DFT results

PET-OMat-S (machine-learned potential) predicts that Rh2MnIn [#123] has a bulk modulus B of 153 GPa.
PET-MAD-S 1.6 (machine-learned potential) predicts that Zr2Ga3 [#63] has a bulk modulus B of 116 GPa.
DFT (PBEsol) gives In2BiSe [#123] a bulk modulus B of 54 GPa.
MACE-MPA-0 (machine-learned potential) predicts that Rh4Ni2Pd3 [#71] has a bulk modulus B of 197 GPa.
r²SCAN+rVV10 predicts that SnGeTe3 [#162] has a bulk modulus B of 27 GPa.
MACE-MPA-0 (machine-learned potential) predicts that Al3PO7 [#160] has a bulk modulus B of 163 GPa.
SevenNet-l3i5 (machine-learned potential) predicts that BaSrSc4O8 [#162] has a bulk modulus B of 72 GPa.
HSE06 hybrid DFT gives NiCu2Sn4 [C2/m] a bulk modulus B of 86 GPa.
rVV10 gives CH3PbNO [#62] a bulk modulus B of 13 GPa.
DFT (PBEsol) gives MgCoSn [#129] a bulk modulus B of 76 GPa.
PET-OMAD-S+D3(BJ) (machine-learned potential) gives Mg5Se4Te [I4/m] a bulk modulus B of 65 GPa.
MACE-MPA-0 (machine-learned potential) predicts that V8CrRe [#12] has a bulk modulus B of 224 GPa.
r2SCAN meta-GGA gives Al5PAs3Sb [#44] a bulk modulus B of 74 GPa.
MACE-MPA-0 (machine-learned potential) gives Pd3RuTe6 [#8] a bulk modulus B of 41 GPa.
MACE-MPA-0 (machine-learned potential) predicts that HfNb2NiSi4 [Pm] has a bulk modulus B of 184 GPa.
HSE06 hybrid DFT gives Ta6WPd [#139] a bulk modulus B of 222 GPa.
PET-MAD-S 1.6 (machine-learned potential) predicts that ZrVSb [#139] has a bulk modulus B of 113 GPa.
r2SCAN meta-GGA predicts that NaAg2InCl6 [#146] has a bulk modulus B of 34 GPa.
PET-OMAD-S (machine-learned potential) predicts that HfNbCSi [#164] has a bulk modulus B of 177 GPa.
PET-OMat-S (machine-learned potential) gives TiCoB2 [#14] a bulk modulus B of 216 GPa.
PET-OMat-S (machine-learned potential) predicts that Sn3Ge2SiN8 [#160] has a bulk modulus B of 189 GPa.
PET-OMat-S (machine-learned potential) gives RuGe [#191] a bulk modulus B of 168 GPa.
GFN1-xTB (tight binding) predicts that PbGe11 [#21] has a bulk modulus B of 66 GPa.
DFT (PBEsol) gives HfRh4Zn2Si [#123] a bulk modulus B of 219 GPa.
r2SCAN meta-GGA gives MnTiSb2 [#164] a bulk modulus B of 72 GPa.
PET-OMat-S (machine-learned potential) gives Mo4IrRhCu2 [P4/mmm] a bulk modulus B of 232 GPa.
r2SCAN meta-GGA predicts that NiSi [P4/mmm] has a bulk modulus B of 202 GPa. Experimentally, NiSi (Pnma) has a bulk modulus of 165 GPa (powder, 300 K, synchrotron X-ray diffraction in a diamond anvil cell).
PET-MAD-S 1.6 (machine-learned potential) predicts that MgIr2Ge2 [#59] has a bulk modulus B of 134 GPa.
PET-MAD-S 1.6 (machine-learned potential) predicts that dizirconium silicide [#129] has a bulk modulus B of 110 GPa.
DFT (PBEsol) predicts that Ti3MoRu3Co [#99] has a bulk modulus B of 232 GPa.
PET-MAD-S 1.6 (machine-learned potential) predicts that Al5N2PAs2 [#160] has a bulk modulus B of 97 GPa.
r²SCAN+D3(BJ) gives Zr2I5Br [#38] a bulk modulus B of 12 GPa.